Calculated properties

Calculations on ordered Cd₀.₅Zn₀.₅S [#156] (+2% (0001) biaxial strain, out-of-plane dimension fixed) with Stillinger-Weber (force field) yield an energy relative to the unstrained structure of 10.31 meV atom⁻¹ and an average in-plane normal stress (+ tensile, − compressive) of 3.603 GPa.

With r²SCAN, we obtain for SnIn₂Rh₂ [#164] a ΔEf of -0.48 eV atom⁻¹.

Calculations on KSnAs [P63mc] (+2% biaxial strain in the (10-10) plane) with LDA yield a computed band gap Eg of 0.41 eV. As measured, unstrained KSnAs (P63mc) has an optical gap of 0.65 eV (from a Tauc plot for an indirect gap, at an unstated temperature, by diffuse reflectance).

With PBEsol+SOC, we obtain for FePdPt2Ni4 [P-4m2] (at 12 GPa) a magnetization M of 0.77 μB per atom.

With r²SCAN, we obtain for TiCo₆Si₄ [#187] (pressurized to 2 GPa) a near-Fermi-level density of states (DOS, window half-width ≈ 0.4 eV) of 0.679 states/eV per atom.

With PET-OMat-S (machine-learned potential), we obtain for YAg4In [Cmmm] a lowest optical-branch frequency at the BZ center (negative for an imaginary mode) of -58.92 cm⁻¹.

With MACE-MPA-0 (machine-learned potential), we obtain for Pt₃Si₄ [#12] a volume per atom of 16.0 Å³ per atom.

With r²SCAN, we obtain for InTiF₆ [#166] a ΔEf of -3.04 eV atom⁻¹.

With GGA-PBEsol, we obtain for Rh₄ZrY₃ [#123] (-1% biaxial strain parallel to (001)) an average in-plane normal stress (+ tensile, − compressive) of -2.220 GPa.

With GGA-PBEsol, we obtain for GaIr [#62] a volume per atom of 14.7 Å³ per atom. When GaIr (Pm-3m) is measured, the volume is 13.55 Å³/atom (diffraction).

Calculations on Al₂PbS₄ [#97] with GGA-PBEsol yield a hole eff. mass (directional harmonic avg.) of 1.036 mₑ.

With HSE, we obtain for SrLiTeF [P4/nmm] (remark: doubtful) an electron effective mass m* of 0.37 mₑ.

Calculations on Cu₄Ba₃Sb₄ [#12] with MACE-MPA-0 (machine-learned potential) yield a bulk elastic modulus of 43 GPa.

Calculations on ordered BaHf₀.₅Zr₀.₅F₆ [#21] (+1.5% (100) biaxial strain, out-of-plane dimension fixed) with r²SCAN (remark: doubtful) yield an electron effective mass m* of 8.38 mₑ.

Calculations on ordered Ba₀.₅Sr₀.₅CuSi [#187] with PET-OMAD-S (machine-learned potential) yield a volume per atom of 23.1 Å³ per atom.

Calculations on Ti2NiAl3 [R-3m] (on the lattice of Hf2NiAl3) with r²SCAN yield a shear sound speed (polycrystalline) of 4.296 km/s and a Debye temperature from elastic constants of 558.3 K.